DFT-PBEsol predicts that NaCl-type SnSe (remark: doubtful: the k-points may have missed a band edge, or a crossing of bands) has a calculated widest gap near the Fermi level of 0.234 eV and a calculated gap between filled and empty levels of 0.234 eV. In experiments on SnSe (Pnma), the band gap is 0.9 eV (approximate). DFT-PBE predicts that a neutral Al-on-Ga antisite in Ga4AlAs5 (I-4) (30-atom cell) has a calculated widest gap near the Fermi level of 0.803 eV and a calculated gap between filled and empty levels of 0.803 eV. Experimentally, Al0.2Ga0.8As (alloy, F-43m) has a band gap of 1.7 eV (film, host layers of quantum well solar cell). PBE0 gives CrVO<sub>4</sub>-III (remark: doubtful) a calculated widest gap near the Fermi level of 3.876 eV. When CrVO4 (Cmcm) is measured, the band gap is 2.62 eV (orthorhombic CrVO4-type (phase III), powder, 300 K, optical absorption). DFT-PBE predicts that the Sb<sub>As</sub> defect in zinc-blende GaAs (F-43m) (1 of 16 replaced) has a calculated widest gap near the Fermi level of 0.543 eV and a calculated gap between filled and empty levels of 0.543 eV. In experiments on undoped GaAs (zincblende, F-43m), the band gap is 1.42 eV (300 K, spectroscopic ellipsometry). DFT-PBE predicts that Cd substituting for Ga (site 4 of 4) in Ga2AlAs3 (P1) (1 in 8) has a calculated widest gap near the Fermi level of 0.302 eV and a calculated gap between filled and empty levels of 0.000 eV. DFT (LDA) predicts that SnGe<sub>4</sub>SiN<sub>8</sub> (Pm) has a calculated widest gap near the Fermi level of 1.952 eV and a calculated gap between filled and empty levels of 1.952 eV. HSE06@PBE gives the Ga<sub>Al</sub> defect (site 3 of 4) in InAl<sub>2</sub>N<sub>3</sub> (P3m1) (1 of 12 replaced) a calculated widest gap near the Fermi level of 1.612 eV and a calculated gap between filled and empty levels of 1.612 eV. DFT-PBEsol predicts that NaSnP (P6<sub>3</sub>mc) has a calculated widest gap near the Fermi level of 0.498 eV and a calculated gap between filled and empty levels of 0.498 eV. In experiments on it, the optical gap is 0.95 eV (from a Tauc plot for an indirect gap, at an unstated temperature, by diffuse reflectance). WC gives the Ta<sub>Mo</sub> defect in ordered W<sub>0.5</sub>Mo<sub>0.5</sub>O<sub>3</sub> (P4mm) (1 of 4 replaced) a calculated widest gap near the Fermi level of 0.419 eV and a calculated gap between filled and empty levels of 0.000 eV. HSEsol gives Ge3Si (Imm2) a calculated widest gap near the Fermi level of 0.694 eV and a calculated gap between filled and empty levels of 0.694 eV. DFT-PBE gives ordered Ge<sub>0.375</sub>Si<sub>0.625</sub> (P3m1) a calculated widest gap near the Fermi level of 0.295 eV and a calculated gap between filled and empty levels of 0.295 eV. HSE06@PBE predicts that Mg3Cd3S3Te2Se (P31m) has a calculated widest gap near the Fermi level of 1.847 eV and a calculated gap between filled and empty levels of 1.847 eV. DFT (LDA) gives the Ge<sub>P</sub> defect in ordered In<sub>0.5</sub>Al<sub>0.5</sub>P (P-4m2) (12.5% Ge substitution) a calculated widest gap near the Fermi level of 0.568 eV and a calculated gap between filled and empty levels of 0.000 eV. In experiments on In0.5Al0.5P (alloy, F-43m), the smallest direct gap is 2.69 eV (film, 5 K). HSE06@PBE predicts that Cd substituting for Mg (site 1 of 2) in MgZnO2 (P3m1) (1 in 8) has a calculated widest gap near the Fermi level of 3.113 eV and a calculated gap between filled and empty levels of 3.113 eV. Experimentally, MgZnO2 (alloy, P63mc) has a band gap of 4.5 eV (film). PBE0@PBE gives the neutral V<sub>O</sub> defect (site 3 of 4) in ordered Hf<sub>0.5</sub>Zr<sub>0.5</sub>O<sub>2</sub> (Pc) (24-atom host supercell) a calculated widest gap near the Fermi level of 3.257 eV and a calculated gap between filled and empty levels of 2.761 eV. HSE06@PBE predicts that Ge substituting for In in CsRbLiInCl6 (F-43m, No. 216) (1 in 4) (remark: doubtful) has a calculated widest gap near the Fermi level of 1.914 eV and a net spin moment of the cell of 1 μB. DFT-r2SCAN gives Mg<sub>3</sub>BN<sub>3</sub> (P6<sub>3</sub>/mmc) a calculated widest gap near the Fermi level of 1.763 eV and a calculated gap between filled and empty levels of 1.763 eV. DFT-PBEsol gives MgZnSiO<sub>4</sub> (Imma) a calculated widest gap near the Fermi level of 2.744 eV and a calculated gap between filled and empty levels of 2.744 eV. DFT (LDA) predicts that NaMgAs (P4/nmm) has a calculated widest gap near the Fermi level of 0.873 eV and a calculated gap between filled and empty levels of 0.873 eV. DFT-PBEsol gives the B<sub>Si</sub> defect (site 6 of 9) in ordered Ge<sub>0.1</sub>Si<sub>0.9</sub> (Cm) (3.7% B substitution) (remark: doubtful: the k-points may have missed a band edge, or a crossing of bands) a calculated widest gap near the Fermi level of 0.450 eV. HSE06@PBE gives Na<sub>2</sub>Zn<sub>2</sub>O<sub>3</sub> (P4<sub>3</sub>2<sub>1</sub>2) a calculated widest gap near the Fermi level of 3.016 eV and a calculated gap between filled and empty levels of 3.016 eV. DFT-HSE06 predicts that HfSSe (P-3m1) has a calculated widest gap near the Fermi level of 1.448 eV and a calculated gap between filled and empty levels of 1.448 eV. DFT-HSE06 predicts that the Li<sub>Cd</sub> defect in CdHg<sub>2</sub>S<sub>3</sub> (P3m1) (1 of 4 replaced) has a calculated widest gap near the Fermi level of 0.933 eV and a calculated gap between filled and empty levels of 0.000 eV. DFT-PBE gives the Ge<sub>P</sub> defect (site 2 of 3) in In<sub>2</sub>Al<sub>2</sub>P<sub>3</sub>Sb (Pm) (1 of 12 replaced) a calculated widest gap near the Fermi level of 0.865 eV and a calculated gap between filled and empty levels of 0.000 eV.